Simulation summary

MACE-MPA-0 (machine-learned potential) predicts that MnIr2Al3 in P4/mmm (-1.2% (110) biaxial strain) has an E_strained − E_unstrained of 4.416 meV/atom and a mean in-plane stress σ_∥ (positive = tensile) of -4.660 GPa.
MN12-L predicts that Al2S3 in Cm has a calculated energy band gap of 2.3 eV. As measured, Al2S3 (wurtzite) has a band gap of 4.1 eV (298 K).
LDA (VWN) gives VRe2 in Fd-3m a net spin moment of 0.1 μB per atom.
hybrid DFT (HSE06) predicts that Pd2In in C2/m has a bulk modulus B_0 of 140 GPa.
DFT (PBEsol) predicts that PbSnTeSe in Pmm2 has a V/N of 30 Å³ per atom.
DFT (r2SCAN) predicts that InMnVF6 in P-31c has a max. atomic spin moment m_s of 4.596 μB and an energy relative to the P312 ordering of -0.274 meV/atom.
DFT (r2SCAN) predicts that NbAl6 in C2/m has a V/N of 16 Å³ per atom.
PET-OMAD-S (machine-learned potential) gives TaVS5 in P-1 a bulk modulus B_0 of 54 GPa.
DFT (PBEsol) gives Y5HfN6 in C2/m (under 5 GPa pressure) a V/N of 13 Å³ per atom.
OFR2 predicts that CaCrRh2 in P4/mmm (at 12 GPa) has an electronic density of states near the Fermi level (within about 0.2 eV) of 0.613 states/eV per atom, an avg. Fermi velocity v_F of 3.890 10⁵ m/s, a spin polarization P close to the Fermi level of 30.00 % and a max. atomic spin moment m_s of 2.061 μB.
DFT (LDA) predicts that carbon dioxide-III in Cmce (under 6 GPa pressure) (remark: without LO-TO splitting) has a highest phonon wavenumber at q = 0 (without LO–TO splitting) of 2403 cm^-1. When CO2 (alpha-CO2 (cubic), Pa-3) is measured, the highest zone-centre phonon is 2344 cm⁻¹ (film, 65 K, infrared transmission spectroscopy).
MACE-MPA-0 (machine-learned potential) predicts that TiV2CrN4 in Imma (46% unlike-species pairs, Imma ordering) has a heat of formation of -1.1 eV atom⁻¹.
N12 gives Ca2V3O8 in C2/m (+1.5% biaxial strain in the (001) plane) a calculated energy band gap of 0.0 eV.
DFT (r2SCAN) predicts that Mo3VSe4Te4 in Pm (remark: doubtful: it includes the strain energy of another functional's geometry) has a heat of formation of -0.5 eV atom⁻¹.
PET-MAD-S 1.6 (machine-learned potential) predicts that BaZnCd6 in P4/mmm (+2% (110) biaxial strain) has a V/N of 26 Å³ per atom.
hybrid DFT (HSE06) gives BaTiP2 in P4/nmm an electronic density of states near the Fermi level (within about 0.2 eV) of 0.063 states/eV per atom.
AM05 gives Cu4AgAl5 in P4/mmm (in the Cu4NiAl5 lattice) an electronic density of states near the Fermi level (within about 0.2 eV) of 0.317 states/eV per atom.
DFT (r2SCAN) predicts that Nb4W3Mo2 in P-3m1 has a bulk modulus B_0 of 241 GPa.
DFT (PBEsol) gives SrPdFeAs2 in F222 (uniaxial [001] strain of +2.4%) an electronic density of states near the Fermi level (within about 0.4 eV) of 0.585 states/eV per atom, a max. atomic spin moment m_s of 2.260 μB, an E_strained − E_unstrained of 0.593 meV/atom and a σ_uniaxial (tensile > 0) of 0.634 GPa.
PET-OMAD-S (machine-learned potential) gives baddeleyite-type titanium(IV) oxide a Hill shear modulus of 99.68 GPa, a Young's modulus (Voigt–Reuss–Hill average) of 256.3 GPa, a ν_VRH of 0.285, an isotropic aggregate V_P of 8.462 km s⁻¹, a transverse elastic wave velocity in the polycrystal of 4.636 km s⁻¹ and a Θ_D (elastic) of 725.8 K. Experimentally, TiO2 (P42/mnm) has a Young's modulus of 284.2 GPa (density 4250 kg/m3, read from graph) and a Poisson's ratio of 0.28 (296 K, purity 99.6%, sample density 4.01 g/cm3). Experimentally, TiO2 (phase not stated) has a longitudinal speed of sound of 9.26 km/s (298 K). Experimentally, TiO2 (rutile, P42/mnm) has a shear modulus of 111 GPa, a transverse speed of sound of 5.04 km/s (isotropic polycrystalline average) and a Debye temperature of 780 K (low-temperature limit).
hybrid DFT (HSE06) predicts that Ta4ReWTiMn in Pmm2 has a calculated energy band gap of 0.0 eV.
DFT (r2SCAN) predicts that La2Ir3CuGa4 in P-4m2 (-2% (110) biaxial strain) has a unit cell dimension a of 4.289 Å, a lattice constant c of 10.25 Å, a crystal density of 10.56 g/cm3, an average nearest-neighbour interatomic distance of 2.641 Å, a min. La–1NN distance of 3.183 Å and a distance from lanthanum to the furthest atom in its first coordination sphere of 3.380 Å.
r2SCAN+rVV10 predicts that Zr2Pt2Se5Te3 in Pm (ε = +1.6% along [100], all other strain components zero) has an electronic density of states near the Fermi level (within about 0.4 eV) of 0.226 states/eV per atom, an E_strained − E_unstrained of 1.773 meV/atom and a σ_uniaxial (tensile > 0) of 1.437 GPa.
DFT (PBEsol) gives YZn2Al in P63/mmc (in the YPd2Al lattice) an elastic stiffness coefficient c33 of 107.8 GPa, an elastic stiffness coefficient c44 of 61.00 GPa, a ν_VRH of 0.256, an isotropic aggregate V_P of 5.099 km s⁻¹, a transverse elastic wave velocity in the polycrystal of 2.921 km s⁻¹ and a Θ_D (elastic) of 366.8 K.